revPBE run on La3Al3N2O6 [Cm], uniaxial strain ∥ [001]: +2.4% finished: theoretical direct gap Eg,dir = 2.646 eV
GW (G0W0 from PBE) run on rutile MgF2 [P42/mnm], -0.8% uniaxial strain along [110] finished: theoretical direct gap Eg,dir = 11.15 eV [experiment: unstrained MgF2 (P42/mnm): band gap 12.4 eV (reflectance)]
HSE06@PBE run on Hf3ZrSe8 [P-42m] finished: theoretical direct gap Eg,dir = 1.265 eV
PBE run on scandium tantalate [Pnc2], uniaxial strain ∥ [001]: -1.6% finished: theoretical direct gap Eg,dir = 3.498 eV
PW91 run on ScInAl4N6 [Cm], (010)-plane biaxial strain: -1.5% finished: theoretical direct gap Eg,dir = 2.994 eV
optB88-vdW run on CdP2SnS6, sheet finished: theoretical direct gap Eg,dir = 2.188 eV
HSE06 run on GaSBr, sheet finished: theoretical direct gap Eg,dir = 2.499 eV
r2SCAN0 run on ceria (CeO2) [Fm-3m], +2% biaxial strain in the (111) plane, other dimensions held finished: theoretical direct gap Eg,dir = 4.580 eV [experiment: unstrained CeO2 (cubic fluorite, Fm-3m): smallest direct gap 3.27 eV (powder, UV-vis absorption)]